Calculations on a 2D sheet of NbO2 (niobium(IV) oxide) (uniaxial Δa/a_0 = +0.8%, with a the shortest lattice vector) with DFT-PBEsol yield a calculated VBM–CBM gap of 0.00 eV.

Calculations on Nb4AlC3 MAX phase with DFT (LDA) yield a calculated VBM–CBM gap of 0.00 eV. In the lab, it shows a band gap of 0 eV (Ti4AlN3 type, metallic, no gap).

Calculations on La2Au2GeIn [P3m1] (+2% uniaxial strain along [1-100]) with DFT-PBE yield a calculated VBM–CBM gap of 0.00 eV.

With PBE0, we obtain for AlScTa2O8 [P2] a calculated VBM–CBM gap of 5.95 eV.

Calculations on cubic lanthanum aluminium oxide [Pm-3m] (+1% uniaxial strain parallel to [001]) with GW (G0W0 from PBE) yield a calculated VBM–CBM gap of 4.55 eV. Measurements on unstrained LaAlO3 (perovskite) find a band gap of 5.6 eV (d-state bandgap).

Calculations on HfNiSi4 [P2/c] (at 12 GPa) with DFT-PBE yield a calculated VBM–CBM gap of 0.00 eV.

With DFT-PBEsol, we obtain for In2NAs [P3m1] (+1% (0001) biaxial strain, out-of-plane dimension fixed) a calculated VBM–CBM gap of 0.00 eV.

With DFT-r2SCAN, we obtain for AlNbO4 (aluminum orthoniobate) [P-4m2] a calculated VBM–CBM gap of 2.51 eV.

With DFT-PBE, we obtain for ZnCdRh4O8 [F-43m] (using the MgZnRh4O8 cell parameters) a calculated VBM–CBM gap of 0.79 eV.

With DFT-PBE, we obtain for NbWMo5 [Fmm2] (+1.6% uniaxial strain along [001]) a calculated VBM–CBM gap of 0.00 eV.

Calculations on SnAs2S2Te2 [I-4m2] (using the SnSb2S2Te2 cell parameters) with DFT-PBE yield a calculated VBM–CBM gap of 0.00 eV.

With MS2, we obtain for body-centered tetragonal zinc monoxide (uniaxial strain ∥ [100]: -2.25%, transverse dimensions constant) a calculated VBM–CBM gap of 0.75 eV. When unstrained ZnO (phase not stated) is measured, the band gap is 3.2 eV (probably optical gap).

With rev-vdW-DF2, we obtain for MoSSe [P-6m2] a calculated VBM–CBM gap of 0.61 eV. Experiment gives MoSSe (P3m1) an optical gap of 1.78 eV (film, 1 layer, 0 K, photoluminescence of the neutral exciton).

Calculations on LaScO3 [P63/mmc] (+3% uniaxial strain along [0001]) with DFT-HSE06 yield a calculated VBM–CBM gap of 4.92 eV. Experiment gives unstrained LaScO3 (Pnma) a band gap of 6.0 eV (onset of optical conductivity).

Calculations on GeCu2O4 [I-42m] with DFT-r2SCAN yield a calculated VBM–CBM gap of 0.00 eV.

With GW (G0W0 from PBEsol), we obtain for ordered Ga0.5Al0.5Sb [R3m] a calculated VBM–CBM gap of 0.48 eV.

With rSCAN, we obtain for A-type Lu2O3 [P-3m1] (on the lattice of Y2O3) a calculated VBM–CBM gap of 4.32 eV. As measured, unstrained Lu2O3 (Ia-3) has a band gap of 5.5 eV (optical edge).

Calculations on AgLaTe2 [R-3m] with DFT-PBE yield a calculated VBM–CBM gap of 1.22 eV.

Calculations on YNbO4 (yttrium orthoniobate) [P-4m2] (at 16 gigapascals) with GW (G0W0 from LDA) yield a calculated VBM–CBM gap of 2.85 eV. Experimentally, YNbO4 (C2/c) at ambient pressure has a band gap of 4.4 eV (transmittance).

With DFT-r2SCAN, we obtain for IrNi3Ge2Si2 [Pm] (under biaxial strain of +3% in the (001) plane) a calculated VBM–CBM gap of 0.00 eV.

Calculations on MgGeSb2 [Pna21] (+1% biaxial strain in the (001) plane, other dimensions held) with DFT-PBE yield a calculated VBM–CBM gap of 0.32 eV.

Calculations on stishovite (silicon(IV) oxide) with PBE+D3(BJ) yield a calculated VBM–CBM gap of 5.17 eV. Experiment gives SiO2 (P42/mnm) an optical gap of 8.75 eV (single crystal, 290 K, optical absorption threshold).

With DFT-HSE06, we obtain for Al4AsPTe3 [P-6m2] a calculated VBM–CBM gap of 0.00 eV.

With DFT (LDA), we obtain for CuInO2 (copper indium oxide) [P4mm] a calculated VBM–CBM gap of 0.00 eV.

Calculations on ScGe2NbO6 [Amm2] (-3% (001) biaxial strain, out-of-plane dimension fixed) with DFT-HSE06 yield a calculated VBM–CBM gap of 3.93 eV.

Calculations on InGa2Al3N6 [Cm] (under biaxial strain of -1.2% in the (010) plane) with HSE06@PBE yield a calculated VBM–CBM gap of 3.38 eV.

Calculations on BaSrZrTiO6 [Pmm2] with TASK yield a calculated VBM–CBM gap of 3.36 eV.

With DFT-r2SCAN, we obtain for ordered W0.5Mo0.5Co3 [P4/mmm] a calculated VBM–CBM gap of 0.00 eV.

Calculations on ordered Sn0.2Ge0.1Si0.7 [Cm] (under biaxial strain of +2% in the (010) plane) with GLLB-SC yield a calculated VBM–CBM gap of 0.40 eV.

Calculations on zinc blende cadmium(II) telluride with GW (G0W0 from PBE) yield a calculated VBM–CBM gap of 1.20 eV. Measurements on it find a band gap of 1.5 eV (zinc blende).

With PBE0@PBE, we obtain for MgO (magnesium monoxide) [P42/mnm] (-2% uniaxial strain parallel to [001]) a calculated VBM–CBM gap of 5.86 eV. In the lab, unstrained MgO (rock salt, Fm-3m) shows a band gap of 7.7 eV.

With AM05, we obtain for ordered Mg0.2Zn0.8O [Cm] (+2% (100) biaxial strain, out-of-plane dimension fixed) a calculated VBM–CBM gap of 1.13 eV. In the lab, Mg0.2Zn0.8O (wurtzite, P63mc) shows a band gap of 3.58 eV (film, 300 K, UV-Vis transmittance and reflectance).